fcc gold was studied in CHGNet 0.3.0 (machine-learned potential), where its average volume per atom equals 18.1 Å^3/atom. When Au (Fm-3m) is measured, the volume is 16.96 Å³/atom (diffraction). Within DFT (PBE), ZrCo6Ge6(10-11) surface [P6/mmm] (thickness t = 11.5 Å) is found to have an E_surf of 1.48 J/m^2. Within DFT-LDA, θ-Al2Cu(1 0 1) surface [I4/mcm] (thickness t = 9.5 Å) is found to have a density of states within about 0.2 eV of the Fermi energy of 0.403 states/eV per atom. Al incorporated on the Zn sublattice in ordered Mg0.5Zn0.5Te [R3m] (1-in-7 replacement) was studied in DFT (PBEsol) (remark: doubtful: the moment doesn't fit the electron count, so bands are partly filled on this k-mesh), where its cell spin magnetic moment equals 0.554 μ_B and its maximum atom-resolved spin moment equals 0.065 μ_B. Within DFT (PBE), C incorporated on the N sublattice (3-fold site) in Y2Nb2N4SeS [P-6m2] (25% C doping) (remark: doubtful) is found to have a cell spin magnetic moment of 0.347 μ_B and a maximum atom-resolved spin moment of 0.144 μ_B. Within DFT (PBE), titanium monosilicide(0 1 0) surface [Cmmm] (thickness t = 8.4 Å) is found to have a mean NN distance of 2.635 Å, an extent of the slab's atomic coordinates along the surface normal of 6.303 Å and a minimum atomic pair distance r_min of 2.634 Å. Within DFT (PBEsol), Ta2Nb2Mo2C3 [C2/m] is found to have an E_form of -0.46 eV/atom. LaLuN2 [P4/mmm] was studied in DFT-LDA, where its average volume per atom equals 15.4 Å^3/atom.